HSE06 predicts that Ir$_3$Rh [P4/mmm] has a volume of 13.9 Å³/atom. r²SCAN+SOC gives AgCd2Ga [R3m] a volume of 19.4 Å³/atom. PBEsol predicts that Cu$_3$MoAs$_2$ [P$\bar{4}$m2] has a volume of 14.3 Å³/atom. SevenNet-0 (machine-learned potential) gives IrIn$_2$ [Fm$\bar{3}$m] a volume of 22.2 Å³/atom. HSE06 predicts that LiLa$_2$AuO$_2$Te$_2$ [P$\bar{4}$m2] has a volume of 21.6 Å³/atom. LDA gives KSbS$_2$ [P$\bar{3}$m1] a volume of 24.6 Å³/atom. PBEsol predicts that NbRhCo$_2$ [P4/mmm] has a volume of 12.5 Å³/atom. PBEsol gives B$_4$AlPSb$_4$ [R3m] a volume of 18.2 Å³/atom. r²SCAN+rVV10 predicts that VF2Cl2 [P2/c] (at 4.5 GPa) has a volume of 15.7 Å³/atom. PET-OMat-S (machine-learned potential) gives Zr$_4$InSnN$_2$ [P$\bar{6}$m2] a volume of 17.6 Å³/atom. PBEsol gives CsBrF$_2$ [Pnnm] a volume of 27.3 Å³/atom. MACE-MPA-0 (machine-learned potential) gives ordered AlAs$_{0.5}$Sb$_{0.5}$ [R3m] (+3% uniaxial strain along [0001]) a volume of 26.7 Å³/atom. r2SCAN gives MnTiF$_6$ [R$\bar{3}$] a volume of 13.8 Å³/atom. PBEsol gives ScCuHfS$_4$ [Imma] a volume of 19.4 Å³/atom. r2SCAN predicts that LuPd [P2$_1$/m] has a volume of 20.8 Å³/atom. In the lab, LuPd (Pm-3m) shows a volume of 19.91 Å³/atom (diffraction). AM05 gives BaPb2O3 [C2/c] a volume of 21.8 Å³/atom. r2SCAN gives KBaAgVSe$_4$ [I$\bar{4}$] a volume of 29.1 Å³/atom. EAM (force field) gives A15 W (+1% uniaxial strain along [110]) a volume of 15.3 Å³/atom. When unstrained W (Pm-3n) is measured, the volume is 16.42 Å³/atom (diffraction). GFN1-xTB (tight binding) gives ordered In$_{0.5}$Ga$_{0.5}$P [P$\bar{4}$m2] (2 + 2 superlattice) a volume of 24.1 Å³/atom. r2SCAN gives rhombohedral LaAlO$_3$ [R$\bar{3}$c] (-1.5% biaxial strain in the (0001) plane) a volume of 10.7 Å³/atom. In the lab, unstrained LaAlO3 (R-3c) shows a volume of 10.85 Å³/atom (diffraction). PET-OMat-S (machine-learned potential) gives ordered Ta$_{0.5}$Nb$_{0.5}$W$_3$ [Cmmm] a volume of 16.6 Å³/atom. r2SCAN gives SrAl$_2$HfO$_6$ [R3] a volume of 10.5 Å³/atom. optPBE-vdW predicts that CuNiSn$_4$ [R$\bar{3}$m] has a volume of 22.3 Å³/atom. r2SCAN gives Nb$_3$Au [P4/mmm] a volume of 17.8 Å³/atom. When Nb3Au (Pm-3n) is measured, the volume is 17.73 Å³/atom (diffraction). MS-B86bl predicts that Hf2ZnN [R-3m] (+2.4% biaxial strain in the (0001) plane) has a volume of 15.8 Å³/atom. optB88-vdW gives TaWS$_2$Se$_2$ [P3m1] a volume of 20.7 Å³/atom. WC gives AuInSe2 [C2] a volume of 25.7 Å³/atom. HSE12s gives Pd2PtAl3 [P4/mmm] a volume of 14.2 Å³/atom. vdW-DF3-opt1 gives YTiSi [P4/nmm] a volume of 20.0 Å³/atom. r2SCAN predicts that In4N2PAs [Pm] has a volume of 20.9 Å³/atom. r2SCAN predicts that KNaCu$_2$Se$_2$ [P$\bar{3}$m1] has a volume of 21.9 Å³/atom. SCAN+rVV10 predicts that SbS$_2$ [C2] has a volume of 23.8 Å³/atom.